DFT results

MoZrCN [P-6, hexagonal]
functional: MACE-MPA-0 (machine-learned potential)
volume: 11.9 Å³ per atom

VTiHfN<sub>3</sub> [P3m1, trigonal], (0001) plane strained biaxially by +1.6%
functional: r²SCAN
lattice constant a: 3.115 Å
lattice constant c: 7.238 Å
density: 8.715 g/cm³
mean distance to the nearest neighbour: 2.146 Å
shortest distance from Hf to its first shell of neighbours: 2.188 Å
longest distance from Hf to its first shell of neighbours: 2.222 Å

InCuNb<sub>4</sub> [I422, tetragonal]
functional: PBEsol+DMFT
calculated band gap: 0.00 eV

V<sub>3</sub>WN<sub>4</sub> [Pmm2, orthorhombic]
functional: r²SCAN
calculated band gap: 0.00 eV

CdHf<sub>2</sub>N [Cmcm, orthorhombic]
functional: r²SCAN+rVV10
density of states within about 0.2 eV of the Fermi level: 0.380 states/eV per atom

V<sub>3</sub>Ti [P4/mmm, tetragonal], lattice fixed to that of TiNb<sub>3</sub>
functional: AM05+SOC
net magnetic moment: 0.51 μB per atom

FeRhPt4 [Amm2]
functional: HISS
calculated band gap: 0.00 eV

InY<sub>5</sub>N<sub>6</sub> [P2/m, monoclinic]
functional: r²SCAN+D3(BJ)
calculated band gap: 1.05 eV

Sn<sub>4</sub>C<sub>5</sub> [I4/m, tetragonal]
functional: HSE
lowest optical phonon at the zone centre (negative if imaginary): 115.9 cm⁻¹

Ru<sub>6</sub>GeSi<sub>2</sub> [P-6, hexagonal]
functional: AM05
formation energy: -0.22 eV per atom

rutile tin(IV) oxide, -3% strain applied along the [001] axis
functional: DD-RSH-CAM
calculated band gap: 4.28 eV
experimental value: unstrained SnO2 (rutile, P42/mnm): band gap 3.7 eV (0 K)

BiSbS<sub>2</sub>F<sub>2</sub> [Pmn2<sub>1</sub>, orthorhombic]
functional: PET-MAD-S 1.6+D3(BJ) (machine-learned potential)
volume: 18.7 Å³ per atom

HfTaSi<sub>2</sub>P<sub>2</sub> [P4mm, tetragonal], lattice fixed to that of TaNbSi<sub>2</sub>P<sub>2</sub>
functional: HSE
calculated band gap: 0.00 eV

WTiSi [Pmmn]
functional: GGA-PBEsol
formation energy: -0.51 eV per atom

Al<sub>2</sub>GaInSb<sub>3</sub>As [Cm, monoclinic]
functional: HSE
calculated band gap: 1.08 eV

cesium hexabromohafnate [P-3m1, trigonal]
functional: GGA-PBEsol
calculated band gap: 3.19 eV

ordered Mg<sub>0.25</sub>Cd<sub>0.75</sub>S [I-42m, tetragonal]
functional: GGA-PBEsol
formation energy: -0.84 eV per atom

InSn<sub>2</sub>Au [I-4m2, tetragonal], lattice fixed to that of AuAg<sub>2</sub>In
functional: GGA-PBEsol
density of states within about 0.2 eV of the Fermi level: 0.346 states/eV per atom
Drude plasma energy (mean over directions): 9.912 eV
Drude plasma energy (in the basal plane): 9.740 eV
Drude plasma energy (along c): 10.25 eV
resistivity times mean free path, ρλ (mean over directions): 7.171 10⁻¹⁶ Ω m²
resistivity times mean free path, ρλ (in the basal plane): 7.374 10⁻¹⁶ Ω m²

dizirconium carbide [P-3m1, trigonal]
functional: BEEF-vdW
density of states within about 0.2 eV of the Fermi level: 0.716 states/eV per atom
mean Fermi velocity: 2.885 10⁵ m/s

SbRh<sub>3</sub> [Pm-3m, cubic]
functional: sX-LDA
density of states within about 0.2 eV of the Fermi level: 0.263 states/eV per atom
mean Fermi velocity: 5.315 10⁵ m/s

V<sub>2</sub>LaSi<sub>2</sub>C [P4/mmm, tetragonal]
functional: GGA-PBEsol
elastic constant C33: 268.7 GPa
elastic constant C44: 116.4 GPa
Drude plasma energy (mean over directions): 3.045 eV
Drude plasma energy (in the basal plane): 3.306 eV
Drude plasma energy (along c): 2.440 eV
resistivity times mean free path, ρλ (mean over directions): 17.71 10⁻¹⁶ Ω m²

CsRbZn2P2 [P-3m1]
functional: vdW-DF3-opt2
hole mass (harmonic mean over directions): 0.169 m_e

Cu<sub>2</sub>Ca [Imma, orthorhombic]
functional: HISS
calculated band gap: 0.00 eV

zinc aluminum telluride [I-4, tetragonal], lattice fixed to that of CdAl<sub>2</sub>Te<sub>4</sub>
functional: GGA-PBEsol
calculated band gap: 1.50 eV

TiCr2 [Fd-3m], +1% uniaxial strain along [111]
functional: HSE
density of states within about 0.2 eV of the Fermi level: 0.331 states/eV per atom
energy relative to the unstrained cell: 1.011 meV/atom
uniaxial stress, positive in tension: 2.567 GPa

AgAl4 [I4/m]
functional: GGA-PBEsol
remark: without LO-TO splitting
highest zone-center phonon frequency: 292 cm⁻¹

Al<sub>2</sub>GaP<sub>2</sub>As [I-4m2, tetragonal], +4.5% strain applied along the [110] axis
functional: GGA-PBEsol
volume: 21.5 Å³ per atom

MgGa2PbN4 [I-42m]
functional: LC-ωPBE
calculated smallest direct gap: 6.522 eV

K<sub>2</sub>H<sub>6</sub>SiO<sub>6</sub> [R-3, rhombohedral]
functional: r²SCAN
remark: without LO-TO splitting
highest zone-center phonon frequency: 3654 cm⁻¹

GaAl<sub>3</sub>N<sub>2</sub>As<sub>2</sub> [Amm2, orthorhombic]
functional: v2-sregTM
density of states within about 0.4 eV of the Fermi level: 0.160 states/eV per atom

CuKCs<sub>2</sub>F<sub>6</sub> double perovskite, -2.4% biaxial (111) strain at constant perpendicular cell length
functional: r²SCAN+rVV10
calculated band gap: 2.15 eV

lautite (CuAsS)
functional: r²SCAN
volume: 19.3 Å³ per atom
experimental value: volume 19.37 Å³/atom (diffraction)